Calculated properties

Calculations on La2Co2O3Se2 [I4/mmm] (spins ferromagnetic) with PBEsol yield a magnetization M of 0.61 Bohr magnetons per atom. Calculations on IrCoPt2O6 [Cmmm] with PBE+U yield a magnetization M of 0.34 Bohr magnetons per atom. With PBE, we obtain for InGaTiAs3 [P3m1] a magnetization M of 0.16 Bohr magnetons per atom. Calculations on NaCdCoF6 [P321] with PBE+U yield a magnetization M of 0.15 Bohr magnetons per atom. With r2SCAN, we obtain for CsAgCoF4 [P21/c] a magnetization M of 0.43 Bohr magnetons per atom. With PBE, we obtain for Mn2Co4GeSb [R-3m] (-2% biaxial strain parallel to (0001)) a magnetization M of 1.36 Bohr magnetons per atom. With WC, we obtain for cubic LaCoO3 [Pm-3m] (at 10 GPa) (remark: doubtful) a magnetization M of 0.25 Bohr magnetons per atom. In experiments on LaCoO3 (phase not stated), the saturation moment per atom is 0.14 μB (epitaxial film under tensile strain). Calculations on Cs2K2Co3O5 [P-1] with r2SCAN yield a magnetization M of 0.00 Bohr magnetons per atom. With PBE, we obtain for HfMnPb2Si2 [C2/m] a magnetization M of 0.58 Bohr magnetons per atom. Calculations on RuMnO4 [C2/m] with PBE+U yield a magnetization M of 0.50 Bohr magnetons per atom. With PBEsol, we obtain for Ni3Ir [Pmm2] (with the lattice vectors of Ru3Ir) a magnetization M of 0.66 Bohr magnetons per atom. With PBE, we obtain for TiVCN [P3m1] (on the lattice of TiNbCN) a magnetization M of 0.28 Bohr magnetons per atom. Calculations on Bi2AlFeO6 [R3] (+3% uniaxial strain along [0001], other dimensions held) with WC (remark: not the ground state) yield a magnetization M of 0.50 Bohr magnetons per atom. Calculations on HfCrSb2 [P-3m1] (-1% biaxial strain parallel to (0001)) with LDA yield a magnetization M of 0.00 Bohr magnetons per atom. With rSCAN, we obtain for Co [Im-3m] a magnetization M of 1.97 Bohr magnetons per atom. Experiment gives it a saturation moment per atom of 1.41 μB (bcc). Calculations on a sheet of AgCrP2Se6 (+3.6% uniaxial strain in its plane, at right angles to a shortest lattice vector) with HSE06 yield a magnetization M of 0.30 Bohr magnetons per atom. With r2SCAN, we obtain for CsRbMnO3 [Cmce] a magnetization M of 0.50 Bohr magnetons per atom. With LDA, we obtain for Cr2O3 [R-3c] (+2.4% shear strain between [11-20] and [1-100]) a magnetization M of 0.00 Bohr magnetons per atom. Calculations on HfVO4 [Pmn21] with PBEsol yield a magnetization M of 0.17 Bohr magnetons per atom. Calculations on Mn3BN3 [P4/mmm] with PBE yield a magnetization M of 1.18 Bohr magnetons per atom. Calculations on VTiGe2 [Pmmn] (with the lattice vectors of HfTiGe2) with PBE yield a magnetization M of 0.13 Bohr magnetons per atom. With HSE06, we obtain for Hf3Nb2Cr3N8 [Pm] a magnetization M of 0.44 Bohr magnetons per atom. Calculations on copper gallium oxide (CuGaO2) [P3m1] (+1% biaxial strain parallel to (0001)) with LDA+U yield a magnetization M of 0.04 Bohr magnetons per atom. With PBEsol, we obtain for NaKNiF4 [I4mm] (+2.4% biaxial strain parallel to (001)) a magnetization M of 0.29 Bohr magnetons per atom. With HSE03, we obtain for ZrVS4 [P-6m2] (+0.5% biaxial strain parallel to (0001)) a magnetization M of 0.18 Bohr magnetons per atom. Calculations on Cu2CdO4 [Fd-3m] with LDA yield a magnetization M of 0.24 Bohr magnetons per atom. With PBE+U, we obtain for BaNi2Nb2O9 [Cmc21] a magnetization M of 0.14 Bohr magnetons per atom. Calculations on Ca2Ti2MnO8 [C2/m] with r2SCAN yield a magnetization M of 0.23 Bohr magnetons per atom. With r2SCAN, we obtain for RbMoIn2F6 [Fm-3m] a magnetization M of 0.30 Bohr magnetons per atom. With WC, we obtain for MnCo3 [P-6m2] a magnetization M of 0.91 Bohr magnetons per atom. As measured, Co0.75Mn0.25 (alloy, Fm-3m) has a saturation moment per atom of 0.5 μB (magnetisation). With PBE+U, we obtain for Cs2Na3CoO4 [Ibam] a magnetization M of 0.00 Bohr magnetons per atom. With PBEsol, we obtain for ReNi2Si [Fm-3m] (with the lattice vectors of MnNi2Si) (remark: doubtful) a magnetization M of 0.00 Bohr magnetons per atom.